* ScCuS2 (P3m1, trigonal): MACE-MPA-0 (machine-learned potential) G_VRH 36.33 GPa, Young's modulus (Voigt–Reuss–Hill average) 95.38 GPa, elastic stiffness coefficient c11 142.4 GPa, elastic stiffness coefficient c12 61.72 GPa, elastic stiffness coefficient c13 52.02 GPa, elastic stiffness coefficient c33 147.0 GPa
* NbWMo2 (P4/mmm): HSE06 hybrid DFT electronic density of states near the Fermi level (within about 0.4 eV) 0.395 states/eV per atom
* α-gallium dibromide, (001)-oriented surface, 10.0 Å film: WC ionization potential (IP) 6.43 eV
* scandium(III) telluride (C2/c, monoclinic), (010)-oriented surface, 12.2 Å film: HSE06 hybrid DFT surface energy per unit area 0.30 J/m^2
* IrRh (Pmmn, orthorhombic): DFT-LDA electronic density of states near the Fermi level (within about 0.2 eV) 1.099 states/eV per atom
* Co3PtCu3 (R3m, rhombohedral): AM05 net magnetic moment μ 0.72 Bohr magnetons per atom
* Ir5Rh4 (I4/mmm), (100) surface, 4.0 Å film: HISS WF 3.95 eV
* AgAuSn (F-43m, cubic): DFT (PBEsol) electronic density of states near the Fermi level (within about 0.4 eV) 0.381 states/eV per atom
* β-gallium selenide (P63/mmc, hexagonal), Pt_{Ga} center, 1 in 16: HSE06+D3(BJ) (remark: doubtful: a missing or small moment may come from starting with too little spin, or none) calculated maximum gap around the Fermi energy 0.517 eV, calculated HOMO-LUMO energy gap ΔEHL 0.000 eV, total magnetic moment per cell 0.000 Bohr magnetons, max. atomic spin moment ms 0.000 Bohr magnetons [experimental value: undoped GaSe (P63/mmc): band gap = 2.0 eV]
* CaV2Ga4 (I4/mmm, tetragonal), Va_{V}[0] center, 28-atom cell: r2SCAN meta-GGA (remark: doubtful) average nearest-neighbor outward relaxation at the defect site -0.013 Å, largest displacement of a host atom 0.071 Å
* gadolinium tantalate (P2/c, monoclinic), Bi_{Ta} center, 1 in 4: PBEsol+U total magnetic moment per cell 28 Bohr magnetons, max. atomic spin moment ms 6.848 Bohr magnetons
* Rb3RhF6 (P-1): HSE06 hybrid DFT calculated maximum gap around the Fermi energy 4.738 eV, calculated HOMO-LUMO energy gap ΔEHL 4.738 eV
* Hg2SnSiAs4 (I-4, tetragonal): HISS (remark: doubtful: the gap is so narrow that the bands may be inverted) mh* (harmonic average over directions) 0.044 m0
* SrPtCuZn (R3m, rhombohedral), Hg_{Zn} center, 1 in 8: r²SCAN+D3(BJ)-ATM (remark: doubtful) electronic density of states near the Fermi level (within about 0.4 eV) 0.344 states/eV per atom
* CaMg4Pd2 (P42/mnm, tetragonal), (001)-oriented surface, 11.0 Å film: DFT-LDA calculated E_gap 0.00 eV
* aluminum chloride (R-3, rhombohedral), ultrathin sheet, 3 layers: HLE17 CBM depth below vacuum 3.51 eV
* Ti4AlN3 MAX phase, As_{Al} center, 25% As: HSE06 hybrid DFT calculated HOMO-LUMO energy gap ΔEHL 0.000 eV
* Ca2Ru3CoB4 (P-4m2, tetragonal): BEEF-vdW electronic density of states near the Fermi level (within about 0.4 eV) 0.447 states/eV per atom
* Ba2BiNbO6 (C2/m, monoclinic), (010)-oriented surface, 9.0 Å film: r²SCAN+rVV10 surface energy per unit area 1.03 J/m^2
* dizirconium silicide (P-62m, hexagonal): HSEsol electronic density of states near the Fermi level (within about 0.2 eV) 0.408 states/eV per atom
* HfZrMnSi2 (C2/m, monoclinic): HSE06 hybrid DFT volume 15.9 Å^3/atom
* Pd3Au2In2Sn (R3m, rhombohedral), Pt_{Pd} center (next to 4 Au, 4 In and 3 Pd), 8.33% Pt: r2SCAN meta-GGA unit-cell edge length a 4.421 Å, mean dopant–neighbour distance over the 11 closest atoms 2.837 Å
* NbW2ReSe8 (Imm2, orthorhombic), Re_{W}[0] center, 24-atom cell: r²SCAN+D3(BJ) average nearest-neighbor outward relaxation at the defect site -0.011 Å, largest displacement of a host atom 0.092 Å
* RhPdAs, (10-10) film, about 11 Å thick (on the ordered crystal's own axes), with Cu for the outermost Pd: r2SCAN meta-GGA calculated E_gap 0.00 eV